SrTiO3 (strontium titanate) [Amm2, No. 38] was studied in PBEsol, where its volume equals 11.9 Å^3/atom. In experiments on SrTiO3 (Pm-3m), the volume is 11.91 Å³/atom (diffraction).
BiPb2TaO6 [Fm-3m, No. 225] was studied in PBEsol, where its volume equals 15.4 Å^3/atom.
hexagonal diamond (carbon) (external pressure of 6 GPa) was studied in GFN1-xTB (tight binding), where its volume equals 5.5 Å^3/atom. Experimentally, C (P63/mmc) at ambient pressure has a volume of 5.56 Å³/atom (diffraction).
Ni3Te2 [P2_1/m, No. 11] was studied in revPBE, where its volume equals 17.9 Å^3/atom. Experiment gives it a volume of 17.41 Å³/atom (diffraction).
PtGe2 (platinum digermanide) [Pnnm, No. 58] was studied in r2SCAN, where its volume equals 17.7 Å^3/atom. As measured, it has a volume of 17.39 Å³/atom (diffraction).
Within PBEsol, GaAlBi2 [P3m1, No. 156] (-1.5% [0001] uniaxial strain) is found to have a volume of 31.6 Å^3/atom.
GeSi2 [P3m1] (-1% uniaxial strain along [0001]) was studied in PET-MAD-S 1.6 (machine-learned potential), where its volume equals 20.9 Å^3/atom.
RuGe [Pm-3m, No. 221] (+1.2% [001] uniaxial strain) was studied in PBEsol, where its volume equals 13.6 Å^3/atom.
Within CHGNet 0.3.0+D3(BJ) (machine-learned potential), WMoSSe3 [P3m1, No. 156] ((0001) in-plane biaxial strain of -2%) is found to have a volume of 18.8 Å^3/atom.
Within r2SCAN, Na3As (sodium arsenide) [P6_3/mmc, No. 194] is found to have a volume of 24.5 Å^3/atom. As measured, it has a volume of 25.17 Å³/atom (diffraction).
AgMnOF3 [P2_1, No. 4] was studied in PBE+U, where its volume equals 13.3 Å^3/atom.
Within PBEsol, Nb2O5 (niobium pentoxide) [Pmmn, No. 59] (-2% [001] uniaxial strain) is found to have a volume of 13.7 Å^3/atom. Experimentally, unstrained Nb2O5 (C2/c) has a volume of 11.91 Å³/atom (diffraction).
GeSi3 [Imm2, No. 44] was studied in Tersoff (force field), where its volume equals 20.6 Å^3/atom.
TaNbO5 [Pmc2_1, No. 26] was studied in SevenNet-0 (machine-learned potential), where its volume equals 12.9 Å^3/atom.
Within EAM (force field), CsCl-type MgAg (external pressure of 6 GPa) is found to have a volume of 18.4 Å^3/atom. As measured, MgAg (Pm-3m) at ambient pressure has a volume of 18.00 Å³/atom (diffraction).
Within PBE, fluorite-type SiO2 [Fm-3m] is found to have a volume of 8.0 Å^3/atom. Experimentally, SiO2 (P3221) has a volume of 12.54 Å³/atom (diffraction).
Within PBEsol, InGaN2 [P-4m2, No. 115] is found to have a volume of 13.3 Å^3/atom.
Within PBEsol, TiHfCN [R3m] (+1.5% uniaxial strain along [0001]) is found to have a volume of 10.8 Å^3/atom.
Within optB88-vdW, MoN (molybdenum mononitride) [F-43m, No. 216] is found to have a volume of 12.6 Å^3/atom. As measured, MoN (P63mc) has a volume of 10.01 Å³/atom (diffraction).
Pt (platinum) ((001) in-plane biaxial strain of -1%) was studied in PET-OMAD-S (machine-learned potential), where its volume equals 14.9 Å^3/atom. In the lab, unstrained Pt (Fm-3m) shows a volume of 15.08 Å³/atom (diffraction).
Within r2SCAN, Ba2ZrHfO6 [Fm-3m] is found to have a volume of 14.7 Å^3/atom.
Ga2Al2GeO8 [Cm, No. 8] was studied in SevenNet-l3i5 (machine-learned potential), where its volume equals 10.8 Å^3/atom.
Within MACE-MPA-0 (machine-learned potential), CdZn4Se5 [R3m] (-0.5% biaxial strain in the (0001) plane) is found to have a volume of 24.8 Å^3/atom.
HfZr2O6 [C2, No. 5] (+1.2% [100] uniaxial strain) was studied in PET-OMat-S (machine-learned potential), where its volume equals 25.4 Å^3/atom.
AlGa3O6 [R3, No. 146] was studied in PBEsol, where its volume equals 9.4 Å^3/atom.
TiTaCN [P3m1] was studied in PET-OMat-S (machine-learned potential), where its volume equals 10.8 Å^3/atom.
InAl5P2As4 [Pmm2, No. 25] was studied in SevenNet-l3i5 (machine-learned potential), where its volume equals 23.5 Å^3/atom.
Within PET-OMAD-S (machine-learned potential), PtNiSi2 [Pmn2_1, No. 31] (+1.5% [010] uniaxial strain) is found to have a volume of 13.5 Å^3/atom.
anti-Ruddlesden-Popper Sr4Sb2O [I4/mmm] was studied in SevenNet-l3i5 (machine-learned potential), where its volume equals 31.1 Å^3/atom.
Within PET-OMAD-S (machine-learned potential), CuPt-ordered Ga2PAs [R3m, No. 160] (-2% [11-20] uniaxial strain) is found to have a volume of 21.1 Å^3/atom.
Ge2Sc2Te5 [P-3m1, No. 164] (P-3m1 site ordering, fraction of unlike pairs = 29%) was studied in vdW-DF-cx, where its volume equals 28.3 Å^3/atom.
Within CHGNet 0.3.0 (machine-learned potential), Fe3Ni [Fm-3m, No. 225] (external pressure of 12 GPa) is found to have a volume of 10.4 Å^3/atom.